| crystal | symmetry | case | functional | remark | result | expt. |
|---|---|---|---|---|---|---|
| lillianite (Bi2Pb3S6) | - | - | BEEF-vdW | from a calculation that gave no moduli | elastic constant C11 81.6 GPa; elastic constant C12 29.5 GPa; elastic constant C13 23.5 GPa; elastic constant C33 78.1 GPa; elastic constant C44 -1.7 GPa; elastic constant C66 25.9 GPa | - |
| α-manganese(II) molybdate | - | - | BEEF-vdW | - | m_spin(Mn) 4.10 μB | - |
| B1 lanthanum monotelluride | - | - | BEEF-vdW | - | shear modulus of a randomly oriented polycrystal 21.5 GPa; isotropic modulus of elasticity E 56.7 GPa; Poisson's ratio of a randomly oriented polycrystal 0.318; elastic constant C11 134 GPa; elastic constant C12 11.1 GPa; elastic constant C13 11.1 GPa | - |
| barium disilicate | Pnma | - | r²SCAN+D3 | of the electrons alone, at long wavelengths | n 1.63; linear birefringence 0.0291 | refractive index 1.617 (sanbornite (β, orthorhombic), at 589 nm, single value for biaxial crystal) |
| orpiment (arsenious sulfide) | P21/c | - | HSEsol | - | atomic volume 23.6 Å3/atom | volume 23.38 Å³/atom (diffraction) |
| B2 thallium monobromide | - | - | SCAN | - | lattice constant a 3.976 Å | a = 3.985 Å |
| Na2MnGe2Se6 | I4/mcm | - | PBE+D3 | D3 may have made this false | lattice constant a 7.639 Å; c-axis lattice parameter 18.755 Å | a = 7.772, c = 19.077 Å (153 K, diffraction) |
| Li2TiGeO5 | P4/nmm | - | B3LYP | - | heat of formation -2.56 eV atom⁻¹ | - |
| demicheleite-(I) (BiSI) | Pnma | - | GGA-PBEsol | - | heat of formation -0.43 eV atom⁻¹ | formation enthalpy -116.3 kJ/mol (powder, 298 K, decomposition pressure measurements) |
| europous fluoride | Fm-3m | - | PET-OMat, harmonic, on a structure that the potential relaxed and DFT didn't | without LO-TO splitting | top zone-centre optical mode 263 1/cm | - |
| KBOC | R3m | single point on the r2SCAN geometry | HSE | - | theoretical E_gap 6.93 eV | - |
| Ba2GaSe4 | P21/c | - | vdW-DF2 | - | heat of formation -1.50 eV atom⁻¹ | - |
| Co3V | P63/mmc | - | AM05 | - | atomic volume 10.4 Å3/atom | Co3V (P6/mmm): volume 11.21 Å³/atom (diffraction) |
| ordered chalcopyrite zinc tin diphosphide | - | - | OFR2 | - | heat of formation -0.24 eV atom⁻¹ | formation enthalpy -86.6 kJ/mol |
| NaCaB5O6(OH)6·5H2O | P-1 | - | rev-vdW-DF2 | - | elastic constant C33 67.7 GPa; elastic constant C44 19.4 GPa; elastic constant C66 14.2 GPa | - |
| orthorhombic perovskite strontium zirconium trioxide | Pnma | single point on the r2SCAN geometry | QSGW with the vertex | - | theoretical minimum direct band gap 6.87 eV | - |
| cubic Laves phase Co2Sc | - | - | PBE0 | - | magnetic moment 0.03 μB/atom | - |
| thortveitite-type dimanganese diphosphate | - | - | HSEsol | - | high-frequency dielectric constant ε∞ 2.94 | - |
| cubic perovskite TlMnCl3 | Pm-3m | - | HSE | - | incompressibility 35 GPa | - |
| cubic stannous telluride | - | - | BLYP | - | elastic constant C33 86.1 GPa; elastic constant C44 16.3 GPa; elastic constant C66 16.3 GPa | C44 11.72 GPa (298 K) |
| sodium octaborate | P21/c | - | revTPSS | - | theoretical minimum direct band gap 5.74 eV | - |
| CeIn5Rh | P4/mmm | - | revPBE+D3 | - | elastic constant C33 137 GPa; elastic constant C44 50.0 GPa; elastic constant C66 43.2 GPa | C33 141.4 GPa (tetragonal HoCoGa5 type, single crystal, 300 K, resonant ultrasound spectroscopy), C44 43.4 GPa (tetragonal HoCoGa5 type, single crystal, 300 K, resonant ultrasound spectroscopy), C66 41.8 GPa (tetragonal HoCoGa5 type, single crystal, 300 K, resonant ultrasound spectroscopy) |
| NaYTe4O10 | P42/nbc | - | revPBE | - | lattice constant a 9.269 Å; c-axis lattice parameter 13.776 Å | a = 8.934, c = 13.485 Å (298 K, diffraction) |
| antifluorite dilithium oxide | - | - | HSE | - | lattice constant a 4.567 Å | a = 4.61 Å (fluorite) |